First-principles data

mBEEF run on rhombohedral barium metatitanate finished: V/N = 13.2 A^3/atom; vs lab value: volume 12.84 Å³/atom (diffraction)
HSEsol run on Ca4Rh2NiPdZn2 (#8) finished: V/N = 19.7 A^3/atom
rev-vdW-DF2 run on SiP (P-3m1), +1% biaxial strain in the (0001) plane finished: V/N = 20.7 A^3/atom; vs lab value: unstrained SiP (Cmc21): volume 20.64 Å³/atom (293 K, diffraction)
r²SCAN run on Y4P3Sb (#65) finished: V/N = 24.6 A^3/atom
PET-MAD-S 1.6 (machine-learned potential) run on Ti2Sn3C5 (P3m1) finished: V/N = 14.7 A^3/atom
GAM run on Au6InSn (#187) (remark: doubtful: it relaxed to a cell whose proportions differ from the given one's by over 8%) finished: V/N = 20.0 A^3/atom
r2SCAN+D3(BJ) run on BaAl2C2 (#164) finished: V/N = 15.2 A^3/atom
r2SCAN+SOC run on ZrAuCu4 (#216), +0.8% biaxial strain in the (111) plane finished: V/N = 13.9 A^3/atom
LDA run on TaIrNiZn (#119) finished: V/N = 13.5 A^3/atom
PET-OMAD-S (machine-learned potential) run on TiVW2 (#216) finished: V/N = 15.0 A^3/atom
r²SCAN run on AlTlBiAsTe4 (P2/m) finished: V/N = 30.5 A^3/atom
HSE06 run on NaLi2YSb2 (#164) finished: V/N = 22.6 A^3/atom
HISS+SOC run on ZrHfAg (#129) finished: V/N = 21.4 A^3/atom
PET-OMAD-S (machine-learned potential) run on Cs4Pt2S2TeSe (Cm), at 8 GPa finished: V/N = 25.8 A^3/atom
HSE06 run on Sn9Si (#160), +1% biaxial strain in the (0001) plane finished: V/N = 34.1 A^3/atom
HSE06 run on InGa2B2Bi5 (#160) finished: V/N = 28.4 A^3/atom
HSE06+D3 run on HfZr2S4Se2 (#8) finished: V/N = 24.0 A^3/atom
SevenNet-0 (machine-learned potential) run on Ir6Pb5Ge (#155) finished: V/N = 20.9 A^3/atom
AM05 run on Cu2HgSnTe4 (#121) finished: V/N = 29.8 A^3/atom
HSE06 run on HfW (#11) finished: V/N = 18.6 A^3/atom
r2SCAN+D3(BJ) run on Al2Te3 (dialuminum tritelluride) (#156) finished: V/N = 29.7 A^3/atom
r²SCAN run on CaMgSeS (Amm2), -1.2% uniaxial strain along [010] finished: V/N = 23.7 A^3/atom
BEEF-vdW run on InAlCl6 (#5), -0.5% biaxial strain in the (001) plane finished: V/N = 26.3 A^3/atom
HSEsol run on CaHfNb2B8 (Immm) finished: V/N = 9.6 A^3/atom
PBEsol run on SrCu2GaSn (#44) finished: V/N = 19.9 A^3/atom
PBEsol run on Ga4N3P (#121) finished: V/N = 13.3 A^3/atom
r²SCAN run on Ag2SiO3 (silver metasilicate) (#14) finished: V/N = 14.0 A^3/atom; vs lab value: Ag2SiO3 (P212121): volume 13.35 Å³/atom (diffraction)
rVV10 run on P4Se4Br3Cl (Cm) finished: V/N = 25.2 A^3/atom
MACE-MPA-0 (machine-learned potential) run on HfMoZrCN2 (#63), at 4 GPa finished: V/N = 11.4 A^3/atom
r²SCAN run on MgPt5 (#65) finished: V/N = 15.2 A^3/atom
MACE-MPA-0 (machine-learned potential) run on Cu2In (#63) finished: V/N = 15.5 A^3/atom
PET-OMAD-S (machine-learned potential) run on Y3In3ZrTe8 (#166) finished: V/N = 32.7 A^3/atom